| Crystal | Symmetry | System | Method | Result | experiment |
|---|---|---|---|---|---|
| MgTi(BO3)2 | R-3 | - | DFT-r2SCAN | G-modulus 95 GPa; E-modulus 238 GPa | - |
| BeCaSiO4 | P1 | - | evGW0 from r2SCAN | Eg^dir (evGW₀) 8.93 eV | - |
| CuPN2 | P41 | spin-restricted | DFT-PBE | volume per atom 11 Å^3/atom | - |
| Cs3CoO3I | P-1 | - | r2SCAN+U+rVV10 | maximum local magnetic moment 0.94 μB; μ_0M_s 0.00 T; energy by which FM order is favored over the best competing order -8.4 meV per magnetic atom | - |
| Al3PS3 | Cm | - | r2SCAN+rVV10 | formation energy per atom -1.1 eV atom⁻¹ | - |
| CuMn2F6 | C2 | - | DFT-r2SCAN | formation energy per atom -2.5 eV atom⁻¹ | - |
| Al2Ga2InAs5 | C2 | - | r2SCAN+rVV10 | net spin moment 0.0 μ_B/atom | - |
| CsPbO4C | P1 | - | DFT-r2SCAN | mass density 5.82 g/cc; signed distance to the hull of all other phases (positive above) 60 meV atom⁻¹; cohesive energy Ec 4.71 eV atom⁻¹ | - |
| scheelite-type lead molybdate | - | - | r2SCAN+rVV10 | volume per atom 15 Å^3/atom | volume 14.90 Å³/atom (diffraction) |
| CaLa2MgAl2 | Cmmm | - | DFT-PBE | mass density 3.89 g/cc; signed distance to the hull of all other phases (positive above) 68 meV atom⁻¹; cohesive energy Ec 3.36 eV atom⁻¹; density of states at the Fermi level 1.07 per eV per atom | - |
| Pt2Te2Se | R-3m | - | r2SCAN+rVV10 | formation energy per atom -0.4 eV atom⁻¹ | - |
| HfTeSe | P3m1 | - | DFT-HSE06 | computed Eg 0.4 eV | - |
| Ir2Ta | Cmcm | - | DFT-r2SCAN | mass density 20.41 g/cc; cohesive energy Ec 7.94 eV atom⁻¹; density of states at the Fermi level 0.54 per eV per atom | - |
| NaMnSb | P4/nmm | - | DFT-HSE06 | computed direct band gap 1.71 eV; mass density 4.32 g/cc | density 4.39 g/cm³ (Cu2Sb type, measured density) |
| ZrNCl | Pmmn | - | DFT-PBE | formation energy per atom -1.8 eV atom⁻¹ | - |
| RbCdN3O6 | R3 | - | DFT-PBE | formation energy per atom -0.7 eV atom⁻¹ | - |
| CsK2RuO4 | P-1 | - | DFT-r2SCAN | volume per atom 19 Å^3/atom | - |
| La2GeAs | I41/amd | - | DFT-r2SCAN | volume per atom 30 Å^3/atom | - |
| NiVF4 | Cmmm | start: HSE06 | spin-polarised G0W0@HSE06 (with PBE+U's spin-orbit coupling added) | QP band gap Eg (G0W0/HSE06, with SOC) 5.05 eV; splitting between majority- and minority-spin CBMs (HSE06-based G0W0, SOC included) 0.07 eV; offset of the lowest unoccupied d level above the conduction band edge from HSE06-based G₀W₀ including spin-orbit coupling 0.20 eV | - |
| LiAg2Al | Fm-3m | - | DFT-PBE | net spin moment 0.0 μ_B/atom | - |
| AlGaS5 | P21 | - | a learned potential, on a structure that the potential relaxed and DFT didn't | volume of the MLFF-optimized structure without DFT optimization 23.55 Å^3/atom; ΔEf with both energy and relaxation from an ML potential instead of DFT -0.722 eV atom⁻¹; ΔE_MLIP vs. competing phases (MLIP-relaxed, not DFT-relaxed) 63 meV atom⁻¹ | - |
| MnTiP | P-62m | spin-restricted | DFT-r2SCAN | formation energy per atom -0.9 eV atom⁻¹ | - |
| NbNaB4 | P6/mmm | - | DFT-PBE | formation energy per atom -0.4 eV atom⁻¹ | - |
| Fe2LaSrO6 | P321 | - | r2SCAN+U | net spin moment 0.6 μ_B/atom | - |